- weberite-type La3TaO7 (Cmcm), -3% uniaxial strain along [010]: rev-vdW-DF2 computed band-gap energy 3.4 eV; vs experimental value: unstrained La3TaO7 (orthorhombic weberite, Cmcm): band gap 4.6 eV
- ordered Ga0.8Al0.2P0.8Sb0.2 (Imm2, no. 44), biaxially strained by -3% in the (001) plane: DFT-PBEsol computed band-gap energy 0.2 eV
- Ta2MoSe4Te2 (P3m1, no. 156), under uniaxial strain of -3.6% in the [11-20] direction, other dimensions fixed: DFT-HSE06 computed band-gap energy 0.0 eV
- beta-cristobalite SiO2 (I-42d, no. 122): HSE12s computed band-gap energy 8.1 eV; vs experimental value: SiO2 (quartz, P3121): band gap 9.0 eV (approximate)
- SnSiO4 (Cmmm), +1% uniaxial strain along [001]: DFT-HSE06 computed band-gap energy 4.1 eV
- post-perovskite MgGeO3 (Cmcm, no. 63), biaxially strained by +2% in the (010) plane: DFT-HSE06 computed band-gap energy 4.3 eV; vs experimental value: unstrained MgGeO3 (Pbca): optical gap 5.68 eV (polycrystal, 295 K, diffuse reflectance)
- ScZnInO4 (Imma, no. 74): evGW0@r²SCAN computed band-gap energy 4.3 eV
- ordered Mg0.2Cd0.2Zn0.6S0.2Se0.8 (Cm, no. 8): DFT (LDA) computed band-gap energy 1.2 eV
- BeZn3Se4 (Pm, no. 6), biaxially strained by +2.4% in the (010) plane: optB88-vdW computed band-gap energy 1.4 eV
- YRhP (P-62m, no. 189): DFT-HSE06 computed band-gap energy 0.0 eV
- CsMgCl3 (Pm-3m, no. 221), constrained to the CsCdCl3 lattice: MN12-SX computed band-gap energy 5.4 eV; vs experimental value: unstrained CsMgCl3 (P63/mmc): band gap 8.5 eV
- ordered Sr0.75Ca0.25Se2 (P2, no. 3), under uniaxial strain of +2.4% in the [001] direction, other dimensions fixed: DFT-r2SCAN computed band-gap energy 0.8 eV
- ordered MgSe0.5Te0.5 (P4/mmm, no. 123): r²SCAN+D3(BJ) computed band-gap energy 1.3 eV
- SrAg2Te2 (P-3m1, no. 164): DFT-HSE06 computed band-gap energy 1.7 eV
- CsPbBr3 (R-3c, no. 167): DFT (LDA) computed band-gap energy 1.5 eV
- stannite Cu2ZnGeTe4, +0.75% uniaxial deformation along [100]: DFT-HSE06 computed band-gap energy 0.5 eV
- SrMn2Bi2 (P-3m1, no. 164), constrained to the CaMn2Bi2 lattice: r²SCAN+SOC computed band-gap energy 0.0 eV
- WZnAl2 (I-4m2, no. 119), biaxially strained by +2% in the (001) plane: DFT-r2SCAN computed band-gap energy 0.0 eV
- rock-salt BaO (Fm-3m, no. 225), under 8 GPa: DFT-HSE06 computed band-gap energy 3.0 eV; vs experimental value: BaO (NaCl structure, Fm-3m) at ambient pressure: band gap 3.98 eV (2 K, direct, at X)
- TiPt2S2Se4 (P3m1, no. 156): r²SCAN+D3(BJ) (remark: doubtful: the gap is so narrow that the bands may be crossed or inverted) computed band-gap energy 0.1 eV
- cubic Rb2TeBr6, constrained to the Cs2TeBr6 lattice: HSE06@PBE computed band-gap energy 2.7 eV; vs experimental value: unstrained Rb2TeBr6 (Fm-3m): optical gap 2.0 eV (300 K, diffuse reflectance)
- ZrTiAu (Imma, no. 74), constrained to the ZrTiIr lattice: DFT-HSE06 computed band-gap energy 0.0 eV
- 1T-SnSe2 (P-3m1, no. 164), biaxially strained by +1.5% in the (0001) plane: evGW0@r²SCAN computed band-gap energy 1.3 eV; vs experimental value: unstrained SnSe2 (1T layered hexagonal (trigonal), P-3m1): band gap 1.21 eV (77.6 K, scanning tunneling spectroscopy)
- Ni3Zn (Pm-3m, no. 221), constrained to the Ni3Al lattice: DFT-HSE06 computed band-gap energy 0.0 eV
- CaAl2As2 (R-3m, no. 166): WC computed band-gap energy 0.2 eV
- Y2GeCl2 (C2/m, no. 12): r²SCAN+D3(BJ)-ATM computed band-gap energy 0.3 eV
- Sr3Ca3GeO8 (C2/m, no. 12): vdW-DF3-opt2 computed band-gap energy 1.8 eV
- CsK2Br3 (Immm, no. 71), under 6 GPa: evGW@r²SCAN computed band-gap energy 8.0 eV
- SnGe2 (P-3m1, no. 164), biaxially strained by +1% in the (0001) plane: r²SCAN+SOC computed band-gap energy 0.0 eV
- HfZr3Zn2 (P4mm): BEEF-vdW computed band-gap energy 0.0 eV
- Cu2GeS2Te (Imm2), +1% uniaxial strain along [010]: mBJ computed band-gap energy 0.5 eV
- ordered Hg0.8Zn0.2Se0.4Te0.6 (R3m, no. 160), biaxially strained by -1% in the (11-20) plane: rev-vdW-DF2 computed band-gap energy 0.0 eV